Computed values

In experiments on Br1 Na1 (Fm-3m), the formation enthalpy is -359.9 kJ/mol (298 K, thermochemical tables). According to AM05, Br1 Na1 (space group P6₃/mmc, #194) (initialized in the wurtzite phase) has a heat of formation of -1.6 eV per atom. According to MACE-MPA-0 (machine-learned potential), Mo1 N4 Nb2 Zr1 (space group P2/m, #10) (uniaxial strain ε = -1.6% along [010]) has a strain energy of 3.569 meV atom⁻¹ and a uniaxial stress (tension positive) of -6.566 GPa. At the PBEsol level, Au1 Bi1 Cs2 I6 (space group P4/mmm, #123) (remark: doubtful) shows an average DOS within approximately ±0.2 eV of the Fermi level of 0.136 states/eV per atom. Experiment gives unstrained ZnS (phase not stated) an electron mass of 0.27 m_e. According to PBEsol, 4H-ZnS (biaxial ε_∥ = -0.75%, (0001) plane) has an electron effective mass of 0.17 m0. According to WC, antiperovskite Co₃ZnC has a theoretical bandgap of 0.0 eV. According to PBE+D3(BJ), S1 Se1 Sn1 (space group P6₃mc, #186) has a theoretical minimum direct band gap of 0.896 eV. According to SevenNet-l3i5 (machine-learned potential), CdIn2SiO6 (space group P-6m2) (remark: without LO-TO splitting) has an ω_max(Γ) of 1014 cm-1. According to PBEsol, rock-salt SnAs (space group Fm-3m) (at 1 GPa) has an average DOS within approximately ±0.2 eV of the Fermi level of 0.306 states/eV per atom, an average electron speed at the Fermi level of 15.27 10⁵ m/s, a Drude plasma energy ħω_p averaged over directions of 8.989 eV and a mean ρ_0 × λ over crystal directions of 9.178 10⁻¹⁶ Ω m². At the TPSS level, Hf2 N3 V1 (space group I4/mmm, #139) shows an average DOS within approximately ±0.2 eV of the Fermi level of 0.341 states/eV per atom, a spin polarisation near the Fermi level of 8.64 % and a maximum site-projected spin moment of 1.411 μB. According to PBE, Mg1 O2 Zn1 (space group P3m1, #156) (at a pressure of 2.5 GPa) has a volume strain ε_V of -1.946 %. In experiments on S1 Ti1 (R-3m), the volume is 14.86 Å³/atom (diffraction). At the MACE-MPA-0 (machine-learned potential) level, S1 Ti1 (space group F4̄3m, #216) shows an average volume per atom of 20 Å³/atom. At the PBE level, Al1 B1 Ga2 Sb4 (space group Pm, #6) shows a crystal density of 5.133 g cm⁻³, a ⟨d_NN⟩ of 2.500 Å, an a of 6.979 Å, a b lattice parameter of 4.198 Å, a length of lattice vector c of 7.336 Å and a ∠(a, c) of the conventional cell of 90.05 deg.